Calculated properties

Crystal	Space group	Method	Remark	V/N [Å^3/atom]	expt.
half-Heusler CdLiP	-	r2SCAN+D3	-	18	-
bismuth silicon oxide (Bi12SiO20)	I23	vdW-DF2	-	17	volume 15.63 Å³/atom (diffraction)
Ge3Lu5	P6_3/mcm	LAK	-	23	-
zinc phosphorus trisulfide (Zn2P2S6)	C2/m	rev-vdW-DF2	-	20	-
chromium hexacarbonyl (CrC6O6)	Pnma	r2SCAN+D4	-	15	volume 15.90 Å³/atom (diffraction)
KS8Sb5	Pc	PBE+D3	-	25	-
MoF5	C2/m	vdW-DF3-opt2	-	14	volume 14.65 Å³/atom (diffraction)
thenardite (Na2SO4)	Fddd	DFT-PBEsol	-	13	volume 12.67 Å³/atom (diffraction)
Mn2ZnAs2	P-3m1	HSE06+D3	D3 may have made this false	19	volume 19.13 Å³/atom (diffraction)
cubic mercury telluride	F-43m	revPBE	-	38	volume 33.50 Å³/atom (diffraction)
Ag2KPS4	I-42m	revPBE+D3	-	21	volume 22.56 Å³/atom (diffraction)
rubidium hexafluorozirconate (Rb2ZrF6)	P-3m1	RPBE	-	21	volume 17.60 Å³/atom (diffraction)
dicalcium magnesium disilicate (Ca2MgSi2O7)	P-42_1m	SCAN	-	13	volume 12.81 Å³/atom (300 K, diffraction)
CuP2	P21/c	HSE06+D3	-	15	volume 16.14 Å³/atom (diffraction)
Pb2Pd	I4/mcm	vdW-DF3-opt2	-	24	volume 22.95 Å³/atom (diffraction)
Si2Th3	P4/mbm	HSEsol	-	25	volume 25.50 Å³/atom (diffraction)
NiPS3	C2/m	DFT-PBEsol	-	18	-
zincblende copper(I) chloride	F-43m	DFT-r2SCAN	-	19	volume 19.90 Å³/atom (diffraction)
hexagonal sodium antimonide	-	PBE+D3	-	28	volume 29.48 Å³/atom (diffraction)
Magnéli phase V5O9	P-1	vdW-DF-cx	-	10	volume 10.09 Å³/atom (diffraction)
Heusler AlMn2V	-	DFT-HSE06	-	15	-
alpha-magnesium hydride	-	revPBE+D3	-	10	volume 10.27 Å³/atom (diffraction)
alpha-PdTi	-	r2SCAN+rVV10	-	15	PdTi (Pm-3m): volume 16.08 Å³/atom (diffraction)
Be2C	Fm-3m	vdW-DF3-opt2	-	7	volume 6.77 Å³/atom (diffraction)
lithium metasilicate (Li2SiO3)	Cmc2_1	PET-MAD (a learned potential that was trained on r2SCAN), at its own relaxed structure and not DFT's	-	10	volume 9.84 Å³/atom (diffraction)
B32 lithium aluminide	-	BLYP	-	17	-
AlB2-type TaB2	P6/mmm	vdW-DF2	-	10	volume 8.81 Å³/atom (diffraction)
ScAu	Pm-3m	PET-OMATPES (a learned potential that was trained on r2SCAN), at its own relaxed structure and not DFT's	-	19	volume 19.14 Å³/atom (diffraction)
Na2Mg(CO3)2	R-3	revTPSS	-	11	volume 10.52 Å³/atom (diffraction)
ScAu2	I4/mmm	optB86b-vdW	-	18	-
tetragonal europium orthovanadate	I4_1/amd	vdW-DF2	-	15	-
topaz-OH (Al2H2O6Si)	Pnma	HSE06+D3	-	8	-